Computed values

1. Ge7SeTe6 in R3, under biaxial strain of -1.2% in the (0001) plane: r2SCAN lattice strain perpendicular to the (0001) planes 1.678 %
2. YHf2Nb in Pmm2: PBEsol D(E) averaged from about 0.2 eV below to about 0.2 eV above EF 1.024 states/eV per atom, Fermi-surface average of vF 2.676 10⁵ m/s
3. GeSSe in P3m1: LDA volume 20.0 Å3/atom
4. VNb2TaO8 in Pm: r2SCAN (remark: doubtful: it includes the strain energy of another functional's geometry) E_f -2.86 eV/atom
5. gallium mononitride in P-6m2: LDA softest optical mode frequency at q = 0 (negative if unstable) -124.5 cm⁻¹
6. TaNbCN in P3m1, -2.4% biaxial strain in the (10-10) plane: PBEsol (remark: without LO-TO splitting) ω_max(Γ) 702 cm⁻¹
7. TiNbN2 in P4/mmm, -0.8% uniaxial strain along [001]: AM05 (remark: doubtful: the k-mesh, or the interpolation on it, may be too coarse) D(E) averaged from about 0.2 eV below to about 0.2 eV above EF 0.455 states/eV per atom, Fermi-surface average of vF 7.799 10⁵ m/s
8. Sn2GeSi3N8 in Pm, -3.6% uniaxial strain along [001], other dimensions held: PBE average nearest-neighbor distance 1.789 Å, minimum first-shell distance around Sn 1.985 Å, longest Sn bond length in the first coordination shell 2.074 Å
9. CdHgS2 in P-4m2, under biaxial strain of -0.75% in the (001) plane: WC computed band gap 0.15 eV
10. Fe6CoPt in Amm2: PBE (remark: doubtful: it includes the strain energy of another functional's geometry) E_f -0.03 eV/atom
11. FeCoPtNi in Pmmm, under biaxial strain of -1.6% in the (010) plane: EAM (force field) volume 11.6 Å3/atom
12. SnSiO4 in F-43m: rigid-ion Morse (force field) compression modulus 98 GPa
13. Co2NiSi6 in P-3m1, uniaxially strained by +2.4% along [0001]: GFN1-xTB (tight binding) volume 14.1 Å3/atom
14. HfSeTe in P-6m2, on the lattice of MoSeTe: LDA D(E) averaged from about 0.2 eV below to about 0.2 eV above EF 0.703 states/eV per atom
15. SnSi2Ge3 in C222: PBEsol volume 23.5 Å3/atom
16. GeSnO2 in P21/m: MACE-MPA-0 (machine-learned potential) (remark: doubtful: it includes the strain energy of another functional's geometry) E_f -1.28 eV/atom
17. LaY2LuO6 in Cm, under biaxial strain of +1.5% in the (100) plane: MACE-MPA-0 (machine-learned potential) volume 14.8 Å3/atom
18. BaCo2PAs in I4mm: PBEsol E_f -0.77 eV/atom
19. TiTaNb2Co8 in R3m, under biaxial strain of +3% in the (0001) plane: WC D(E) averaged from about 0.4 eV below to about 0.4 eV above EF 1.560 states/eV per atom
20. Ti2Ni2AlP in R3m, at the lattice parameters of Ti2Pt2AlP: PBE average nearest-neighbor distance 2.524 Å, mean bond length between the Ni site and its 8 nearest neighbours 2.570 Å
21. beta-iron monoboride, magnetic moments reversed on every other (010) plane: PBE (remark: doubtful: it includes the strain energy of another functional's geometry) total energy with respect to the ferromagnetically initialised solution 56.99 meV per Fe atom
22. Cu3Ag3Sn2 in P4mm, under 2.5 GPa pressure: PET-OMat-S (machine-learned potential) volume 16.7 Å3/atom
23. Mo2S3Se in Pm: HSE06@PBE computed band gap 1.18 eV [expt.: Mo2S3Se (alloy, P63/mmc): optical gap = 1.79 eV (1 layer, photoluminescence)]
24. ZrSiC2 in Cm, uniaxially strained by -1% along [001]: PBE a-axis length 27.25 Å, lattice constant b 3.256 Å, c-axis lattice parameter 5.506 Å, density 4.871 g cm⁻³, average nearest-neighbor distance 1.989 Å, minimum first-shell distance around Si 1.801 Å
25. WZr4C5 in R-3m, at the lattice parameters of WTi4C5: PBEsol computed band gap 0.00 eV
26. Mg2Cd2Zn3O7 in R3m: PBE volume 13.6 Å3/atom
27. LiGaAsCl in I212121: PBE (remark: doubtful) softest optical mode frequency at q = 0 (negative if unstable) 61.75 cm⁻¹
28. Cd4SeTe3 in I-42m: r2SCAN volume 33.6 Å3/atom
29. RuFeS4 in P2/m, under biaxial strain of +0.5% in the (010) plane: PBEsol a-axis length 4.478 Å, lattice constant b 3.443 Å, c-axis lattice parameter 5.505 Å, density 5.579 g cm⁻³, average nearest-neighbor distance 2.244 Å, minimum first-shell distance around Fe 2.219 Å
30. TiZr2N3 in P-3m1: r2SCAN computed band gap 0.00 eV
31. In4Se3S in Pm: PBE+D3(BJ) compression modulus 28 GPa
32. brannerite-type CdV2O6 in C2/m: HSEsol computed band gap 3.48 eV